Calculated properties

Q: What does HSE06 give for TlFeB$_{2}$O$_{6}$ [R$\bar{3}$, no. 148] (remark: not the ground state)?
A: The ρ$_{calc}$ is 6.192 g/cm³, the average nearest-neighbour interatomic distance is 1.527 angstrom, the lattice parameter a is 4.787 angstrom, the c-axis lattice parameter is 15.32 angstrom and the average of the 6 shortest interatomic distances from the Tl site is 2.264 angstrom.

Task: estimate the PBEsol result for Gd$_{3}$Te$_{2}$Se [P$\bar{3}$m1, no. 164] (remark: not the ground state).
Answer: ρ$_{calc}$ 8.181 g/cm³, average nearest-neighbour interatomic distance 2.977 angstrom, lattice parameter a 4.240 angstrom, c-axis lattice parameter 10.50 angstrom and average of the 6 shortest interatomic distances from the Gd site 3.012 angstrom

When unstrained SrO (Fm-3m) is measured, the density is 5.04 g/cm³.
Task: estimate the r2SCAN result for rock-salt SrO (-1.6% isotropic strain within the (001) plane).
Answer: ρ$_{calc}$ 5.129 g/cm³, average nearest-neighbour interatomic distance 2.539 angstrom, minimum first-shell distance around O 2.539 angstrom, maximum distance from O to its first-shell neighbors 2.603 angstrom and out-of-plane strain ε$_{⊥}$ for the (001) orientation 0.884 %

Q: What does r2SCAN give for MnPd2In [Fm-3m] (+0.75% biaxial strain in the (001) plane)?
A: The ρ$_{calc}$ is 9.785 g/cm³, the average nearest-neighbour interatomic distance is 2.763 angstrom, the minimum first-shell distance around Pd is 2.763 angstrom, the maximum distance from Pd to its first-shell neighbors is 2.763 angstrom and the out-of-plane strain ε$_{⊥}$ for the (001) orientation is -1.296 %.

Q: What does HSE06 give for Cs2K2ZnBi2 [R-3m]?
A: The ρ$_{calc}$ is 3.880 g/cm³, the average nearest-neighbour interatomic distance is 3.247 angstrom, the lattice parameter a is 6.473 angstrom, the c-axis lattice parameter is 29.27 angstrom and the mean first-shell distance at the Bi site is 2.577 angstrom.

Task: estimate the HSE06 result for BiAgBaS3 [P2_1/m].
Answer: ρ$_{calc}$ 5.774 g/cm³, average nearest-neighbour interatomic distance 2.743 angstrom, lattice parameter a 8.574 angstrom, b 4.163 angstrom, c-axis lattice parameter 9.172 angstrom and conventional unit cell angle β 104.8 °

Q: What does r2SCAN give for In4AsSb3 [R3m]?
A: The ρ$_{calc}$ is 5.570 g/cm³, the average nearest-neighbour interatomic distance is 2.763 angstrom, the lattice parameter a is 4.560 angstrom, the c-axis lattice parameter is 44.67 angstrom and the average of the 4 shortest interatomic distances from the As site is 2.720 angstrom.

Q: What does r2SCAN+rVV10 give for SnBeSe$_{2}$ [P6$_{3}$mc, no. 186]?
A: The ρ$_{calc}$ is 5.052 g/cm³, the average nearest-neighbour interatomic distance is 2.399 angstrom, the lattice parameter a is 3.745 angstrom, the c-axis lattice parameter is 15.46 angstrom and the average of the 4 shortest interatomic distances from the Be site is 2.280 angstrom.

Task: estimate the r2SCAN result for Cu$_{3}$HgAl$_{8}$ [Pm$\bar{3}$m, no. 221].
Answer: ρ$_{calc}$ 5.022 g/cm³, average nearest-neighbour interatomic distance 2.511 angstrom, lattice parameter a 5.855 angstrom, mean separation ⟨d⟩ between mercury and its 8 closest neighbors 2.654 angstrom and mean separation ⟨d⟩ between copper and its 8 closest neighbors 2.498 angstrom

Q: What does r2SCAN give for Ti$_{6}$In$_{2}$N [P$\bar{3}$m1, no. 164]?
A: The ρ$_{calc}$ is 6.035 g/cm³, the average nearest-neighbour interatomic distance is 2.274 angstrom, the lattice parameter a is 5.932 angstrom, the c-axis lattice parameter is 4.792 angstrom and the average of the 12 shortest interatomic distances from the In site is 2.966 angstrom.

Q: What does r2SCAN give for Ca$_{2}$Fe$_{3}$CoSi$_{2}$P$_{2}$ [C2, no. 5]?
A: The ρ$_{calc}$ is 4.873 g/cm³, the average nearest-neighbour interatomic distance is 2.364 angstrom, the lattice parameter a is 5.450 angstrom, the b is 9.745 angstrom, the c-axis lattice parameter is 5.450 angstrom and the conventional unit cell angle β is 90.08 °.

Q: What does r2SCAN give for Hf$_{2}$RhAg$_{3}$ [P4mm, no. 99]?
A: The ρ$_{calc}$ is 12.19 g/cm³, the average nearest-neighbour interatomic distance is 2.802 angstrom, the lattice parameter a is 3.477 angstrom, the c-axis lattice parameter is 8.827 angstrom and the average of the 10 shortest interatomic distances from the Ag site is 2.894 angstrom.

Q: What does r2SCAN give for IrCu$_{3}$ [P6$_{3}$/mmc, no. 194]?
A: The ρ$_{calc}$ is 12.97 g/cm³, the average nearest-neighbour interatomic distance is 2.575 angstrom, the lattice parameter a is 5.190 angstrom, the c-axis lattice parameter is 4.201 angstrom and the average of the 12 shortest interatomic distances from the Ir site is 2.592 angstrom.

Task: estimate the HSE06 result for BaSnSSe [Pmm2].
Answer: ρ$_{calc}$ 4.783 g/cm³, average nearest-neighbour interatomic distance 2.897 angstrom, lattice parameter a 4.334 angstrom, b 6.124 angstrom, c-axis lattice parameter 4.802 angstrom and average of the 6 shortest interatomic distances from the Ba site 3.201 angstrom

When InSe (phase not stated) is measured, the density is 5.55 g/cm³.
Task: estimate the r2SCAN+D3(BJ) result for InSe [I4/mmm, no. 139].
Answer: ρ$_{calc}$ 6.548 g/cm³, average nearest-neighbour interatomic distance 2.642 angstrom, lattice parameter a 4.143 angstrom, c-axis lattice parameter 11.45 angstrom and minimum nearest-neighbour distance for In 2.642 angstrom

Q: What does PBEsol give for CdMoN$_{2}$ [P6$_{3}$mc, no. 186]?
A: The ρ$_{calc}$ is 8.361 g/cm³, the average nearest-neighbour interatomic distance is 2.093 angstrom, the lattice parameter a is 2.944 angstrom, the c-axis lattice parameter is 12.51 angstrom and the average of the 4 shortest interatomic distances from the Cd site is 2.338 angstrom.

Q: What does HSE06 give for Ba2Ag2Bi2SeS5 [Pm]?
A: The ρ$_{calc}$ is 5.924 g/cm³, the average nearest-neighbour interatomic distance is 2.752 angstrom, the lattice parameter a is 8.585 angstrom, the b is 4.191 angstrom, the c-axis lattice parameter is 9.253 angstrom and the conventional unit cell angle β is 104.9 °.

When CsPbCl3 (Pm-3m) is measured, the density is 4.168 g/cm³ (cubic perovskite, 323 K, X-ray) and a = 5.605 Å (diffraction).
Task: estimate the PBEsol result for cubic perovskite CsPbCl$_{3}$ (remark: doubtful).
Answer: ρ$_{calc}$ 4.187 g/cm³, average nearest-neighbour interatomic distance 3.040 angstrom, lattice parameter a 5.615 angstrom and average of the 6 shortest interatomic distances from the Pb site 2.808 angstrom

Q: What does r2SCAN give for Ca2Pt3Sb [R-3m]?
A: The ρ$_{calc}$ is 10.95 g/cm³, the average nearest-neighbour interatomic distance is 2.873 angstrom, the lattice parameter a is 5.630 angstrom, the c-axis lattice parameter is 13.05 angstrom and the average of the 12 shortest interatomic distances from the Pt site is 3.003 angstrom.

Q: What does rev-vdW-DF2 give for SbTeCl [P6$_{3}$mc, no. 186]?
A: The ρ$_{calc}$ is 5.058 g/cm³, the average nearest-neighbour interatomic distance is 2.947 angstrom, the lattice parameter a is 4.157 angstrom, the c-axis lattice parameter is 12.50 angstrom and the average of the 6 shortest interatomic distances from the Sb site is 2.952 angstrom.

Task: estimate the r2SCAN result for Ni$_{3}$PdIn$_{8}$ [Pm$\bar{3}$m, no. 221].
Answer: ρ$_{calc}$ 8.268 g/cm³, average nearest-neighbour interatomic distance 2.685 angstrom, lattice parameter a 6.225 angstrom, mean separation ⟨d⟩ between palladium and its 8 closest neighbors 2.745 angstrom and mean separation ⟨d⟩ between nickel and its 8 closest neighbors 2.679 angstrom

Task: estimate the r2SCAN result for Au$_{5}$ZnAl$_{2}$ [Cmmm, no. 65].
Answer: ρ$_{calc}$ 14.03 g/cm³, average nearest-neighbour interatomic distance 2.714 angstrom, lattice parameter a 6.996 angstrom, b 8.592 angstrom, c-axis lattice parameter 4.348 angstrom and average of the 12 shortest interatomic distances from the Au site 2.878 angstrom

Q: What does r2SCAN give for AgNiP [F$\bar{4}$3m, no. 216]?
A: The ρ$_{calc}$ is 7.303 g/cm³, the average nearest-neighbour interatomic distance is 2.443 angstrom, the lattice parameter a is 5.643 angstrom and the average of the 4 shortest interatomic distances from the Ag site is 2.443 angstrom.

Task: estimate the r2SCAN result for Al4Sb3N [Cm].
Answer: ρ$_{calc}$ 4.317 g/cm³, average nearest-neighbour interatomic distance 2.285 angstrom, lattice parameter a 14.94 angstrom, b 4.089 angstrom, c-axis lattice parameter 6.892 angstrom and conventional unit cell angle β 117.1 °

Q: What does r2SCAN give for CuRh2 [I4/mmm]?
A: The ρ$_{calc}$ is 11.36 g/cm³, the average nearest-neighbour interatomic distance is 2.630 angstrom, the lattice parameter a is 2.683 angstrom, the c-axis lattice parameter is 10.94 angstrom and the average of the 12 shortest interatomic distances from the Cu site is 2.648 angstrom.

In experiments on YSi2 (P6/mmm), the density is 4.265 g/cm³ (hexagonal, X-ray) and a = 3.83, c = 4.14 Å (diffraction).
Task: estimate the PBEsol result for YSi2 [P6/mmm].
Answer: ρ$_{calc}$ 4.316 g/cm³, average nearest-neighbour interatomic distance 2.584 angstrom, lattice parameter a 4.072 angstrom, c-axis lattice parameter 3.887 angstrom and average of the 6 shortest interatomic distances from the Y site 3.050 angstrom

Q: What does r2SCAN give for Mg$_{2}$La$_{3}$Zn [Cmmm, no. 65]?
A: The ρ$_{calc}$ is 4.960 g/cm³, the average nearest-neighbour interatomic distance is 3.301 angstrom, the lattice parameter a is 5.510 angstrom, the b is 16.62 angstrom, the c-axis lattice parameter is 3.882 angstrom and the average of the 8 shortest interatomic distances from the Zn site is 3.294 angstrom.

Q: What does r2SCAN give for AgGaSeTe [I2$_{1}$2$_{1}$2$_{1}$, no. 24]?
A: The ρ$_{calc}$ is 5.765 g/cm³, the average nearest-neighbour interatomic distance is 2.550 angstrom, the lattice parameter a is 6.095 angstrom, the b is 6.302 angstrom, the c-axis lattice parameter is 11.52 angstrom and the average of the 4 shortest interatomic distances from the Ga site is 2.532 angstrom.

Task: estimate the r2SCAN result for Y2InP [R-3m].
Answer: ρ$_{calc}$ 5.106 g/cm³, average nearest-neighbour interatomic distance 2.898 angstrom, lattice parameter a 3.919 angstrom, c-axis lattice parameter 23.73 angstrom and average of the 6 shortest interatomic distances from the P site 2.777 angstrom

Q: What does r2SCAN give for IrGa$_{2}$ [Immm, no. 71]?
A: The ρ$_{calc}$ is 10.85 g/cm³, the average nearest-neighbour interatomic distance is 2.545 angstrom, the lattice parameter a is 4.150 angstrom, the b is 4.160 angstrom, the c-axis lattice parameter is 5.881 angstrom and the average of the 7 shortest interatomic distances from the Ga site is 2.713 angstrom.

Task: estimate the r2SCAN result for ScIn4N5 [I-4m2].
Answer: ρ$_{calc}$ 6.208 g/cm³, average nearest-neighbour interatomic distance 2.145 angstrom, lattice parameter a 3.526 angstrom, c-axis lattice parameter 24.71 angstrom and average of the 4 shortest interatomic distances from the In site 2.166 angstrom

Q: What does PBEsol give for Sn$_{2}$ZnO$_{3}$ [P2$_{1}$/m, no. 11]?
A: The ρ$_{calc}$ is 5.731 g/cm³, the average nearest-neighbour interatomic distance is 2.062 angstrom, the lattice parameter a is 7.236 angstrom, the b is 3.231 angstrom, the c-axis lattice parameter is 8.696 angstrom and the conventional unit cell angle β is 90.09 °.